{"compound": "Mg2Al3InSe8", "space_group": "R-3m", "method": "r2SCAN meta-GGA", "formation energy from the elements [eV per atom]": -1.06}
{"compound": "orthorhombic As₄CaK₂Rb₂Sr₃", "space_group": "Fmm2, #42", "method": "MACE-MPA-0+D3(BJ) (machine-learned potential)", "formation energy from the elements [eV per atom]": -0.81}
{"compound": "monoclinic PbSiTi₁₀", "space_group": "C2/m, #12", "method": "DFT-LDA", "remark": "doubtful: it includes the strain energy of another functional's geometry", "formation energy from the elements [eV per atom]": -0.16}
{"compound": "HfPbO4", "space_group": "I41/a", "method": "SOGGA", "remark": "doubtful: it includes the strain energy of another functional's geometry", "formation energy from the elements [eV per atom]": -2.21}
{"compound": "tetragonal Fe₂MnPd", "space_group": "I4/mmm, #139", "method": "OFR2", "remark": "not the ground state; doubtful: it includes the strain energy of another functional's geometry", "formation energy from the elements [eV per atom]": 0.09}
{"compound": "trigonal Al₂Co₂Ge", "space_group": "P3̄m1, #164", "method": "DFT (PBEsol)", "formation energy from the elements [eV per atom]": -0.45}
{"compound": "rhombohedral Cd₅S₃SeTe", "space_group": "R3m, #160", "method": "HSE06 hybrid DFT", "formation energy from the elements [eV per atom]": -0.71}
{"compound": "Sr3Ga3Ge2SbO14", "space_group": "P321", "method": "MACE-MPA-0 (machine-learned potential)", "formation energy from the elements [eV per atom]": -2.33}
{"compound": "rhombohedral HfSe₆SnZr", "space_group": "R3, #146", "method": "HSE06 hybrid DFT", "remark": "doubtful: it includes the strain energy of another functional's geometry", "formation energy from the elements [eV per atom]": -1.10}
{"compound": "monoclinic ordered Sn₀.₁₂₅Si₀.₃₇₅Ge₀.₅", "space_group": "Pm, #6", "method": "LAK", "remark": "doubtful: it includes the strain energy of another functional's geometry", "formation energy from the elements [eV per atom]": 0.09}
{"compound": "LaYOs2Ge2Si4", "space_group": "Amm2", "method": "GAM", "formation energy from the elements [eV per atom]": -0.41}
{"compound": "trigonal Pt₄S₃Se₇Sn", "space_group": "P3m1, #156", "method": "DFT-LDA", "remark": "doubtful: it relaxed to a cell whose proportions differ from the given one's by over 8%", "formation energy from the elements [eV per atom]": -0.38}
{"compound": "CoPt", "space_group": "Pmma", "experiment": "CoPt (P4/mmm): formation enthalpy -25 kJ/mol (thermochemical compilation)", "method": "r2SCAN meta-GGA", "formation energy from the elements [eV per atom]": -0.15}
{"compound": "orthorhombic AsF₅KORb", "space_group": "Imm2, #44", "method": "r2SCAN+D4", "formation energy from the elements [eV per atom]": -2.56}
{"compound": "cubic CaYZn₄", "space_group": "F4̄3m, #216", "method": "TPSS", "remark": "doubtful: it includes the strain energy of another functional's geometry", "formation energy from the elements [eV per atom]": -0.28}
{"compound": "orthorhombic Ge₂Si₄V₂W", "space_group": "C222, #21", "method": "PET-MAD-S 1.6 (machine-learned potential)", "formation energy from the elements [eV per atom]": -0.24}
{"compound": "rhombohedral I₆K₃Y", "space_group": "R3̄, #148", "method": "PET-OMat-S (machine-learned potential)", "formation energy from the elements [eV per atom]": -1.59}
{"compound": "cubic CaMg₇Se₈", "space_group": "F4̄3m, #216", "method": "PBEsol+D3(BJ)", "formation energy from the elements [eV per atom]": -1.25}
{"compound": "tetragonal AgBaMg₂Si", "space_group": "I4mm, #107", "method": "r2SCAN+SOC", "formation energy from the elements [eV per atom]": -0.32}
{"compound": "monoclinic AlGaSTe₂", "space_group": "Cc, #9", "method": "r2SCAN meta-GGA", "formation energy from the elements [eV per atom]": -0.64}
{"compound": "rhombohedral B₁₂CSi", "space_group": "R3m, #160", "method": "HSE06 hybrid DFT", "formation energy from the elements [eV per atom]": 0.03}
{"compound": "orthorhombic Au₄Ba₂CdMgZn₂", "space_group": "C222, #21", "method": "vdW-DF", "formation energy from the elements [eV per atom]": -0.64}
{"compound": "hexagonal CSScY", "space_group": "P6₃mc, #186", "method": "r2SCAN meta-GGA", "formation energy from the elements [eV per atom]": -1.55}
{"compound": "tetragonal Al₄Co₃Cu", "space_group": "P4/mmm, #123", "method": "optPBE-vdW", "formation energy from the elements [eV per atom]": -0.51}
{"compound": "tetragonal AgPt₅", "space_group": "P4/mmm, #123", "method": "OFR2", "formation energy from the elements [eV per atom]": 0.00}
{"compound": "rhombohedral Cl₆InK₂Sc", "space_group": "R3̄, #148", "method": "r2SCAN meta-GGA", "formation energy from the elements [eV per atom]": -2.09}
{"compound": "rhombohedral CLaSSc", "space_group": "R3m, #160", "method": "optB88-vdW", "remark": "doubtful: it includes the strain energy of another functional's geometry", "formation energy from the elements [eV per atom]": -1.33}
{"compound": "SrZrO3", "space_group": "R-3c", "experiment": "SrZrO3 (Pnma): formation enthalpy -1767.3 kJ/mol (298 K)", "method": "r2SCAN meta-GGA", "formation energy from the elements [eV per atom]": -3.64}
{"compound": "tetragonal CaCoGeSi₂", "space_group": "I4mm, #107", "method": "DFT (PBEsol)", "formation energy from the elements [eV per atom]": -0.54}
{"compound": "rhombohedral BiISr₂", "space_group": "R3̄m, #166", "method": "vdW-DF-cx", "remark": "doubtful: it includes the strain energy of another functional's geometry", "formation energy from the elements [eV per atom]": -1.53}
{"compound": "trigonal S₅TeTiV₂", "space_group": "P3m1, #156", "method": "DFT-LDA", "remark": "doubtful: it includes the strain energy of another functional's geometry", "formation energy from the elements [eV per atom]": -0.98}
{"compound": "MgCu2PbTe4", "space_group": "I-42m", "method": "optB88-vdW", "remark": "doubtful: it includes the strain energy of another functional's geometry", "formation energy from the elements [eV per atom]": -0.26}